{"formula": "GeSiO₄", "sg": "C222₁", "case": "+2% uniaxial strain along [001]", "xc": "PET-OMat-S (machine-learned potential)", "average volume per atom [Å3/atom]": 16}
{"formula": "cubic double perovskite Sr₂CrReO₆", "case": "-1% biaxial strain in the (001) plane", "xc": "DFT (PBE)", "remark": "doubtful", "average volume per atom [Å3/atom]": 12}
{"formula": "AlBN2", "sg": "Pmm2", "case": "at 2 GPa", "xc": "rev-vdW-DF2", "average volume per atom [Å3/atom]": 11}
{"formula": "LaYAl₂O₆", "sg": "I-42m", "xc": "DFT (PBE)", "average volume per atom [Å3/atom]": 11}
{"formula": "PbSiF6", "sg": "R-3", "case": "+0.5% biaxial strain in the (10-10) plane", "xc": "DFT-LDA", "average volume per atom [Å3/atom]": 13}
{"formula": "Sr₂ScNbO₆", "sg": "P4/mmm", "xc": "DFT (PBEsol)", "average volume per atom [Å3/atom]": 13}
{"formula": "W₂Mo₂S₇Se", "sg": "Cm", "case": "-0.5% uniaxial strain along [001]", "xc": "PBE+D3(BJ)", "average volume per atom [Å3/atom]": 18}
{"formula": "TiSiO₄", "sg": "P4₁22", "xc": "SevenNet-0 (machine-learned potential)", "average volume per atom [Å3/atom]": 21}
{"formula": "SnSeTe", "sg": "P3m1", "case": "at 2 GPa", "xc": "PBE+D3(BJ)", "average volume per atom [Å3/atom]": 26}
{"formula": "Ru", "sg": "Fm-3m", "xc": "DFT (PBE)", "average volume per atom [Å3/atom]": 14, "expt.": "Ru (P63/mmc): volume 13.55 Å³/atom (diffraction)"}
{"formula": "Sc4In3N7", "sg": "R-3m", "case": "R-3m order with 29% unlike pairs", "xc": "PET-OMAD-S (machine-learned potential)", "average volume per atom [Å3/atom]": 12}
{"formula": "Mg₆Sb₃As", "sg": "R-3m", "case": "at 1 GPa", "xc": "DFT (PBEsol)", "average volume per atom [Å3/atom]": 27}